As measured, unstrained CdSe (P63mc) has a thermal conductivity of 0.063 W/(cm K), or 6.3 W/(m K) (300 K). As measured, unstrained CdSe (hexagonal, point group 6mm, P63mc) has a thermal conductivity of 6.2 W/(m K) (single crystal, in the basal plane, 293 K) and a thermal conductivity of 6.9 W/(m K) (single crystal, along c, 293 K). We ran PET-MAD-S 1.6 (machine-learned potential) on cadmoselite (CdSe) (+1.5% uniaxial strain along [11-20]) (remark: doubtful) and found that its mean lattice thermal conductivity at 300 K is 7.420 W/(m K), its lattice thermal conductivity across the c axis at 300 K is 7.118 W/(m K), its lattice thermal conductivity along the c axis at 300 K is 8.023 W/(m K) and its mean lattice thermal conductivity at 300 K with a single isotope of each element is 7.581 W/(m K).
We ran PBEsol on ScCa2BiO6 in R3 and found that its calculated smallest direct gap is 2.367 eV.
We ran r2SCAN on BaPdO3 in C2/m and found that its shortest distance from Pd to another atom is 2.008 Å.
We ran PBEsol+DMFT on TaW2MoP4 in Amm2 and found that its calculated band gap is 0.00 eV.
We ran optB88-vdW on CaLaIr2Sn2 in P4mm and found that its density of states within about 0.4 eV of the Fermi level is 0.591 states/eV per atom.
We ran r2SCAN on Sr2PAt in R-3m and found that its static permittivity is 10.8.
When Sr2CaRuO6 in I4/m is calculated with SevenNet-0 (machine-learned potential) (remark: without LO-TO splitting), the top optical phonon is 698 cm⁻¹.
When TiSnPtS6 in R3 (-1.2% biaxial strain in the (0001) plane) is calculated with HLE16, the calculated smallest direct gap is 1.069 eV.
When LiSi in P3m1 is calculated with r2SCAN+D3(BJ), the density of states within about 0.2 eV of the Fermi level is 0.067 states/eV per atom.
When BaInSb in P3m1 is calculated with PBEsol, the bulk modulus is 33 GPa.
When BaCu2Te2 in P-3m1 is calculated with BEEF-vdW, the hole mass (harmonic mean over directions) is 0.215 m_e.
When CeAu2Al in Fm-3m is calculated with r2SCAN (remark: doubtful), the volume is 21.1 Å³ per atom.
When Mg0.5Zn0.5O (alloy, P63mc) is measured, the band gap is 4.5 eV (film). We ran HSE06 on ordered Mg0.5Zn0.5O in R3m (at 5 GPa) and found that its calculated smallest direct gap is 3.499 eV.
When GaN (P63mc) is measured, the volume is 11.52 Å³/atom (diffraction). We ran GFN1-xTB (tight binding) on GaN in P42/mnm and found that its volume is 13.6 Å³ per atom.
When Hf3Mn2Pd in P4/mmm is calculated with BLYP, the volume is 17.2 Å³ per atom.
When MnP-type PdSi in Pnma (-2% biaxial strain in the (001) plane) is calculated with PET-OMAD-S (machine-learned potential), the lowest optical phonon at the zone centre (negative if imaginary) is 99.55 cm⁻¹.